Computed values

According to EAM (force field), PdFe (R-3m) has a cell volume per atom of 13.3 Å3/atom.
According to r2SCAN meta-GGA, the neutral tellurium vacancy in BeTeO4 (I-4) (simulation box of 30 atoms) has a max. displacement of host atoms of 1.154 Å.
At the DFT (PBE) level, platinum-site iron in PtBaSb (P-6m2) (1 of 8 replaced) shows a lattice parameter a of 4.586 Å, a c lattice constant of 4.982 Å, a doped-site bond distance d_avg, averaged over the 3 nearest neighbours of 2.577 Å and a relative change in volume per atom of 0.127 %.
At the PET-OMAD-S (machine-learned potential) level, the (001) surface of Ruddlesden-Popper Ba2PbO4 (I4/mmm) (13.3 Å film) shows a specific surface energy of 0.60 J m-2.
According to DFT (PBE), the neutral tin vacancy in SnGe7 (P3m1) (in the germanium-rich limit, using a cell of 32 atoms) (remark: doubtful: it includes the strain energy of another functional's geometry) has a defect formation energy of 1.37 eV.
According to PW91, Zr2GeSiO8 (I-4) has a calculated electronic band gap of 3.88 eV.
According to DFT (PBE), C49-titanium disilicide has a lattice parameter a of 3.552 Å, a unit cell dimension b of 13.58 Å, a c lattice constant of 3.582 Å, a density of 4.001 g/cm³, an average nearest-neighbor distance of 2.507 Å and a smallest interatomic separation of 2.406 Å. In the lab, TiSi2 (Cmcm) shows a density of 3.85 g/cm³ (C49, X-ray). In the lab, TiSi2 (Cmcm) shows a = 3.55, b = 13.49, c = 3.55 Å (film, X-ray diffraction, on the paper's own axes).
At the PET-OMat-S (machine-learned potential) level, VTaTe5Se3 (P1) shows a cell volume per atom of 26.5 Å3/atom.
At the DFT (PBEsol) level, the neutral oxygen vacancy (next to 1 Si) in sillimanite (Al2SiO5) (Pnma) (32 atoms per supercell, pure elements as reference) shows a defect formation energy of 6.26 eV.
According to HSE06 hybrid DFT, the (10-10) face of 4H-germanium (P63/mmc) (hydrogen-terminated film, 6.9 Å thick) has a calculated Eg^dir of 1.781 eV.
According to PBE+D3(BJ), a freestanding sheet of SnCuO2 (P4mm) (4 ML) (remark: doubtful) has a DOS within ~0.2 eV of EF of 0.384 states/eV per atom.
At the DFT (PBEsol) level, the neutral iodine vacancy in a sheet of magnesium iodide (simulation box of 36 atoms) shows an IP of 4.08 eV.
According to DFT (PBE), MgBaBO3F (P-6) has a lattice parameter a of 5.205 Å, a c lattice constant of 4.141 Å, a density of 4.093 g/cm³, an average nearest-neighbor distance of 1.774 Å and a mean Mg–neighbor distance (5 nearest neighbors) of 2.028 Å.
According to r2SCAN meta-GGA, CeHfO4 (P4/mmm) has a cell volume per atom of 12.0 Å3/atom.
According to DFT (PBE), the (10-10) surface of LaPtIn (P-62m) (20.2 Å film) has a specific surface energy of 1.03 J m-2.
According to PBE+D3(BJ), Bi substituting for S (site 1 of 5) in Cd3Hg2S5 (R3m) (20% Bi) has a calculated occupied-unoccupied gap of 0.000 eV.
According to AM05, cobalt-site nickel in cobalt ditelluride (Pnnm) (1 of 8 replaced) has a DOS within ~0.4 eV of EF of 0.711 states/eV per atom.
According to DFT (PBE), hafnium disulfide (P63mc) (remark: doubtful: it includes the strain energy of another functional's geometry) has a formation energy of -1.65 eV atom⁻¹.
According to optB88-vdW, a sheet of 3R-WS2 (R3m) (2 layers) (remark: doubtful) has an IP of 5.43 eV. Experiment gives WS2 (R3m) an ionisation energy of 5.74 eV (film, 1 layer).
According to DFT (PBE), TiMo2NiGe8 (Pm) has a lattice parameter a of 6.586 Å, a unit cell dimension b of 3.497 Å, a c lattice constant of 8.486 Å, a density of 7.498 g/cm³, an average nearest-neighbor distance of 2.571 Å and a β (conventional cell) of 94.75 degrees.
According to rev-vdW-DF2, a freestanding sheet of BiSbTe3 (R3m) (1-layer slab) has an EA of 4.49 eV.
At the DFT-LDA level, the (100) face of Al9Nb2Ti (C2/m) (slab thickness = 13.6 Å) shows a work function Φ of 4.49 eV.
At the DFT (PBE) level, the (110) face of zinc-blende gallium arsenide (slab thickness = 8.0 Å) shows an IP of 4.94 eV. Experimentally, it has an ionisation energy of 5.4 eV (single crystal, (110) face, cleaved surface, photoelectric yield spectra).
At the DFT (PBEsol) level, the (110) face of chalcopyrite silver gallium sulfide (I-42d) (slab thickness = 6.1 Å) shows an EA of 4.17 eV.
According to DFT (PBE), Pd3In (Pm-3m) (remark: doubtful) has a DOS within ~0.4 eV of EF of 0.644 states/eV per atom.
At the GFN1-xTB (tight binding) level, TaNbW2S8 (P1) shows a DOS within ~0.4 eV of EF of 0.597 states/eV per atom.
According to WC, NiPd5Te6 (P-3m1) has a DOS within ~0.4 eV of EF of 0.580 states/eV per atom.
At the PBE+D3(BJ) level, a sheet of Sn3S2Se4 (Cm) (2 layers) (remark: doubtful) shows an EA of 5.14 eV.
According to HSE06 hybrid DFT, a freestanding sheet of antimony selenide (Pnma) (1-layer slab) has an IP of 5.57 eV. When Sb2Se3 (orthorhombic, Pbnm setting, Pnma) is measured, the ionisation energy is 5.13 eV ((100) face, XPS valence band edge and secondary electron cut-off).
According to SevenNet-l3i5 (machine-learned potential), Hf2Si3GeN8 (Cm) has a highest phonon frequency at q = 0 for the cell used in the calculation of 917.7 cm⁻¹ and a mixing energy relative to HfGe2N4 and HfSi2N4 in the R3m structure of 20.91 meV/atom.
According to DFT (PBEsol), Pt2Cu3La (P6/mmm) has a DOS within ~0.4 eV of EF of 0.326 states/eV per atom and a mixing energy relative to LaCu5 and LaPt5 in the P6/mmm structure of -137.9 meV/atom.
At the SevenNet-0 (machine-learned potential) level, manganese-site chromium in MnSc2Se4 (I41/amd) (1 of 4 replaced) shows a ΔE_sub of 0.67 eV.